Crystal; Space group; System; Functional; Remark; Result
CsZrTe2; R-3m; (0001) surface; r²SCAN+rVV10; -; work function 1.86 eV
BaCa₃Hf₂O₉; #26; -; r2SCAN; -; E_f -3.23 eV/atom
Al₂AsSb/Ga₃InAs₄ heterostructure with a cation-first interface and −1.2% strain in Ga₃InAs₄; -; -; PBEsol; -; abs(ε_barrier) 3.70 %
SrLaCu2O6; R32; -; r2SCAN; -; net magnetization 0.00 μB/atom
IrPbSn; #216; -; r2SCAN; -; E_f -0.07 eV/atom
Pt3Au/Pt(111), 25 °C, 1000 Pa; -; -; our DFT code (PBE); -; "minimum site-exchange energy with the second layer 0.35 eV; forward barrier of the O + H step 1.13 eV; E_act for OH + H 0.27 eV; log10 t_clean (t_clean in seconds) 5.54"
H₄O₄PbSr; #3; (100) surface plane; r²SCAN+rVV10; -; surface energy per unit area 0.28 J/m^2
Ba2IrPtGa2; P21; -; r2SCAN; -; E_f -0.73 eV/atom
(HF)(H₂O)₂ model; -; -; PySCF (B3LYP-D4); -; "average binding energy per monomer (BE/n) 26.9 kJ/mol; three-body and higher-order share of the interaction energy 16.9 %; minimum energy to detach one molecule from the cluster 47.4 kJ/mol"
Rh7Si6Te8; P21/c; -; r²SCAN+rVV10; -; E_f -0.50 eV/atom
GaLa₂Rh₃; #166; -; r2SCAN; -; V/N 19.1 Å^3/atom
Al₁₃Hf₃Mg₂Sc₂; #99; -; r2SCAN; -; net magnetization 0.00 μB/atom
AlOs₄Si₃; #139; H interstitial defect; r2SCAN; -; "binding energy of a single interstitial H atom -1.20 eV; ΔV on adding one H atom 4.4 Å3; change in total magnetic moment of the cell on adding one H atom 0.00 μB"
PbS₂₇Zn₂₆; #216; -; r2SCAN; -; "mass per unit volume 4.25 g/cm^3; formation energy ΔEcp relative to the most competing phases 32 meV atom⁻¹; cohesive energy per atom 3.18 eV/atom"
HfZr2O3; P-62m; -; r2SCAN; -; "mass per unit volume 8.86 g/cm^3; cohesive energy per atom 7.26 eV/atom; density of states at the Fermi energy 0.03 per eV per atom"
GeLuOs; #189; -; r2SCAN; -; theoretical energy gap 0.00 eV
P₂Ru₂WZr; #11; -; PBEsol; -; theoretical energy gap 0.00 eV
AlAu₆CV₂; #6; (001) surface plane, terminated at a different atomic plane; r2SCAN; -; surface energy per unit area 0.87 J/m^2
orthorhombic calcium tin oxide; -; -; r2SCAN; -; net magnetization 0.00 μB/atom
La₃Mg₂O₁₄Sb₃; #166; -; r2SCAN; -; "mass per unit volume 6.08 g/cm^3; formation energy ΔEcp relative to the most competing phases -21 meV atom⁻¹; cohesive energy per atom 5.52 eV/atom"
Ge₂IrLa; #63; (110) surface plane; r2SCAN; on (110), nearest to Ge and La; final-state energy for CH₄ dissociation onto adjacent sites (r2SCAN) 0.60 eV
AlRu₄Si₃; #139; pH: 7; a Pourbaix diagram (r²SCAN, with tabulated energies of ions and oxides); -; "ΔG_pbx (pH 7, 1.23 V) 5.01 eV/atom; fraction of non-O, non-H atoms dissolved or released as gas at pH 7 and 1.23 V 25 %; volume of O-bearing solid corrosion products normalized to the volume of material consumed (pH 7, 1.23 V) 2.1"
Al₂As₂O₇Rb₂; #166; -; r2SCAN; -; "stabilisation energy of the self-trapped hole relative to the delocalised hole 0.92 eV; depth of the hole polaron level 2.10 eV"
WS₂ with C doping at a level of 10^17 cm⁻³ (growth conditions: 900 °C, anion share 1); -; -; VASP (PBEsol with hybrid band edges); an upper limit; log10(compensating charge concentration [cm^-3]) 12
Cu/Ir(111) at 250 °C and 2 Pa; -; -; VASP (RPBE); -; "minimum site-exchange energy with the second layer 0.69 eV; forward barrier of the O + H step 1.05 eV; log10 t_clean (t_clean in seconds) 0.61"
GaAs with 3% GaSb, doped with 10^19.87 cm⁻³ Be, grown at 700 °C with anion share 0.92 and 10^−3 bar of hydrogen, annealed at 350 °C; -; -; our DFT code (r²SCAN); -; "log₁₀ of the hole density in cm⁻³ 19.87; EA − EV 0.0199 eV; supersaturation Δμ -0.0784 eV"
Au₉Mg; #164; pair: Au Mg; a learned potential; -; "energy cost of the most favorable two-atom site exchange from a machine learning interatomic potential, in cells relaxed by that potential and not by DFT -0.16 eV; machine-learned potential energy difference, lowest competing ordering minus the given structure, in cells relaxed by that potential and not by DFT (smallest cells, or any size if clearly below that structure) -1 meV atom⁻¹"
As₂SnSr; #140; -; r²SCANh; -; E_f -0.73 eV/atom
Br₆ClHf₂; #12; (010) surface plane, against: TiO2; band alignment (HSE06, as a correction to r²SCAN+rVV10); -; "HSE06 electron injection barrier from rutile TiO₂ at the most stable facet 0.61 eV; hole barrier height from rutile TiO₂ (HSE06) -2.88 eV; min(CBO, VBO) with respect to rutile TiO₂ (HSE06) -2.88 eV"
CoMn₂Sb₂V; #115; -; r2SCAN; -; "largest local moment 3.81 μB; magnetic polarization J 0.00 T; absolute value of the spin polarization at EF 0.0 %"
PbPt₂Sn; #187; -; PBEsol; -; theoretical energy gap 0.00 eV
Na₄O₅W; #15; -; r2SCAN; -; "mass per unit volume 4.20 g/cm^3; formation energy ΔEcp relative to the most competing phases 18 meV atom⁻¹; cohesive energy per atom 4.81 eV/atom"